First-principles data

* Sc3Ga in #221: LDA theoretical E_g 0.0 eV
* LiZn2GaSe4 in #121: HSE06 theoretical E_g 2.7 eV
* BaCN2 in #12: RS-DDH theoretical E_g 5.2 eV
* GaAl3As2Bi2 in #156, using the GaAl3As2Sb2 cell parameters: r²SCAN theoretical E_g 0.0 eV
* MgZnO2 in #141, at a pressure of 2.5 GPa: TPSSh theoretical E_g 3.0 eV [measured: MgZnO2 (alloy, P63mc): band gap 4.5 eV (film)]
* Co3Al2Ge2 in #71, (100)-plane biaxial strain: -0.5%: HSE06 theoretical E_g 0.0 eV
* zircon-type LuPO4 in I41/amd: PBEsol+D3(BJ) theoretical E_g 6.1 eV [measured: band gap 8.3 eV]
* CaGa2Bi2O7 in #155: HISS theoretical E_g 4.9 eV
* InGa3PSb3 in #38, using the InGa3PAs3 cell parameters: r²SCAN theoretical E_g 0.0 eV
* RbMgZnBO3Br2 in #146: PBE0 theoretical E_g 6.2 eV
* CrB4 in Immm: AM05 theoretical E_g 0.0 eV
* B2 TiCo in #221, (110)-plane biaxial strain: +3%: r²SCAN theoretical E_g 0.0 eV [measured: unstrained TiCo (Pm-3m): band gap 0 eV (a metal, no gap)]